Calculated properties

## FePS3 in C2/m
B3LYP results
remark: it relaxed far from the starting structure
cell volume per atom: 35.4 A^3/atom
experiment: volume 19.57 Å³/atom (diffraction)

## alpha-BeH2 in Ibam
optB88-vdW results
cell volume per atom: 7.9 A^3/atom
experiment: volume 8.09 Å³/atom (diffraction)

## rhombohedral LaAlO3 in R-3c
LAK results
cell volume per atom: 11.2 A^3/atom
experiment: volume 10.85 Å³/atom (diffraction)

## CaCu5-type LaNi5
MS2 results
cell volume per atom: 13.8 A^3/atom
experiment: volume 14.42 Å³/atom (diffraction)

## WAl4 in Cm
DFT-LDA results
cell volume per atom: 15.5 A^3/atom

## Ba4Au3Ge20 in Pm-3n
optB88-vdW results
cell volume per atom: 24.1 A^3/atom
experiment: volume 23.32 Å³/atom (diffraction)

## hexagonal La2O3
HSE06 hybrid DFT results
cell volume per atom: 16.3 A^3/atom
experiment: La2O3 (Ia-3): volume 18.62 Å³/atom (diffraction)

## α-InCl in P213
r²SCAN+D4 results
cell volume per atom: 30.2 A^3/atom
experiment: volume 29.56 Å³/atom (diffraction)

## Bi4Ge3O12 in I-43d
HSE06 hybrid DFT results
cell volume per atom: 15.7 A^3/atom
experiment: volume 15.34 Å³/atom (diffraction)

## LiCuVO4 in Imma
r²SCAN+D4 results
cell volume per atom: 10.0 A^3/atom
experiment: volume 10.26 Å³/atom (diffraction)

## Eu in Im-3m
AM05 results
cell volume per atom: 38.9 A^3/atom

## YNiSb in F-43m
DFT (PBEsol) results
cell volume per atom: 20.5 A^3/atom
experiment: volume 20.96 Å³/atom (diffraction)

## rock-salt NaI
OFR2 results
cell volume per atom: 32.4 A^3/atom
experiment: volume 33.90 Å³/atom (diffraction)

## Tl2BiP2S7 in C2/c
r²SCAN0 results
cell volume per atom: 26.7 A^3/atom
experiment: volume 25.30 Å³/atom (175 K, diffraction)

## BaMnO3 in P63mc
HSEsol results
cell volume per atom: 13.1 A^3/atom
experiment: BaMnO3 (P63/mmc): volume 13.54 Å³/atom (diffraction)

## Ba5In4Te4S7 in Imm2
r2SCAN meta-GGA results
cell volume per atom: 32.6 A^3/atom
experiment: volume 31.43 Å³/atom (293 K, diffraction)

## CuSiO3·H2O in R-3
vdW-DF-cx results
cell volume per atom: 10.0 A^3/atom
experiment: volume 9.34 Å³/atom (diffraction)

## C14 ScOs2
rVV10 results
cell volume per atom: 17.2 A^3/atom

## FeOCl in Pmmn
r²SCAN0 results
cell volume per atom: 16.9 A^3/atom
experiment: volume 16.47 Å³/atom (diffraction)

## CsYHgSe3 in Cmcm
revTPSS results
cell volume per atom: 31.6 A^3/atom
experiment: volume 30.65 Å³/atom (153 K, diffraction)

## NaBaP3O9 in P212121
HSE06 hybrid DFT results
cell volume per atom: 14.4 A^3/atom
experiment: volume 14.02 Å³/atom (diffraction)

## cubic SrF2 in Fm-3m
BEEF-vdW results
cell volume per atom: 17.3 A^3/atom
experiment: volume 16.26 Å³/atom (diffraction)

## Nb3Br8 in R-3m
SCAN results
cell volume per atom: 26.8 A^3/atom
experiment: volume 25.64 Å³/atom (diffraction)

## CaTiSiO5 in C2/c
r²SCAN+rVV10 results
cell volume per atom: 11.4 A^3/atom
experiment: volume 11.43 Å³/atom (diffraction)